Computed values

KCaI2Br (P1, #1), +1% (001) biaxial strain | DFT-r2SCAN | longest distance from Ca to its first shell of neighbours 3.213 Å | strain normal to the (001) plane -1.070 %
Y3PBi2 (P-3m1, #164) | DFT-r2SCAN (remark: without LO-TO splitting) | highest zone-center phonon 251 cm-1
Sn2CN4 (Aea2, #41) | optB88-vdW (remark: doubtful) | hole mass (harmonic mean over directions) 2.210 m_e
LaN (P63/mmc) | DFT-r2SCAN | volume 21.5 Å³/atom [experiment: LaN (Fm-3m): volume 18.30 Å³/atom (diffraction)]
Zr2Ti2SnSb (I4mm, #107), keeping the Zr2Ti2BiSb lattice | DFT-r2SCAN | mean distance to the nearest neighbour 2.884 Å | mean distance from the Sn site to its 9 nearest neighbours 2.918 Å
BrF5 (Cmc21, #36), at 3 GPa | HSE06+D3(BJ) | calculated band gap 5.47 eV
YCo2Si2 (I4/mmm, #139) | PBEsol+DMFT | largest lasting moment of a d shell in the paramagnet 0.136 μB | largest instantaneous moment of a d shell 1.374 μB | mass enhancement of the quasiparticles 1.247
Zn2HfO4 (C2/m, #12) | DD-RSH-CAM | calculated smallest direct gap 5.986 eV
BaCdPb (P63/mmc) | DFT-HSE06 | shear modulus (Hill average) 21.74 GPa | Young's modulus (Hill average) 51.97 GPa | elastic constant C11 76.05 GPa | elastic constant C12 18.82 GPa | elastic constant C13 15.51 GPa | elastic constant C33 30.03 GPa
Mo4SiGe (I422) | PBEsol+DMFT | calculated band gap 0.00 eV
AgAlSe2 (P-4m2, #115), -1.5% (001) biaxial strain | PBEsol+D3(BJ) | calculated smallest direct gap 0.805 eV [experiment: unstrained AgAlSe2 (I-42d): band gap 2.55 eV]
PdTl2Cl6 (Fm-3m) | BLYP | calculated band gap 0.99 eV
In4Al4NAs7 (R3m, #160) | DFT-HSE06 | volume 23.8 Å³/atom
CsRbCd2P2 (P4mm, #99), +1.6% (001) biaxial strain | PET-MAD-S 1.6+D3(BJ) (machine-learned potential) | volume 28.4 Å³/atom
ZnRhF6 (R-3) | r2SCAN+SOC | magnetic moment 0.12 μB/atom
CdPb3Sn2Te6 (Pm), at 3 GPa | DFT-PBEsol | calculated band gap 0.00 eV